{"formula": "BaTi6O12", "sg": "C2/m", "xc": "r2SCAN+U", "remark": "has imaginary modes; without LO-TO splitting", "highest optical phonon frequency at Γ [cm⁻¹]": 802}
{"formula": "Ag2TeS", "sg": "Cmc21", "xc": "r2SCAN+rVV10", "remark": "without LO-TO splitting", "highest optical phonon frequency at Γ [cm⁻¹]": 276}
{"formula": "SrIr2O6", "sg": "P-31m", "xc": "DFT-r2SCAN", "remark": "without LO-TO splitting", "highest optical phonon frequency at Γ [cm⁻¹]": 671}
{"formula": "wakefieldite (YVO4)", "xc": "DFT-r2SCAN", "remark": "without LO-TO splitting", "highest optical phonon frequency at Γ [cm⁻¹]": 914, "experiment": "highest zone-centre phonon = 892 cm⁻¹ (Raman scattering)"}
{"formula": "B4TeO8", "sg": "C2/c", "xc": "DFT-r2SCAN", "remark": "without LO-TO splitting", "highest optical phonon frequency at Γ [cm⁻¹]": 1213}
{"formula": "TmPS", "sg": "Pnma", "xc": "DFT-r2SCAN", "remark": "without LO-TO splitting", "highest optical phonon frequency at Γ [cm⁻¹]": 405}
{"formula": "La2Al4O9", "sg": "Pbam", "xc": "DFT-r2SCAN", "remark": "has imaginary modes; without LO-TO splitting", "highest optical phonon frequency at Γ [cm⁻¹]": 962}
{"formula": "SrBiCuOSe2", "sg": "P21/m", "xc": "DFT-r2SCAN", "remark": "without LO-TO splitting", "highest optical phonon frequency at Γ [cm⁻¹]": 569}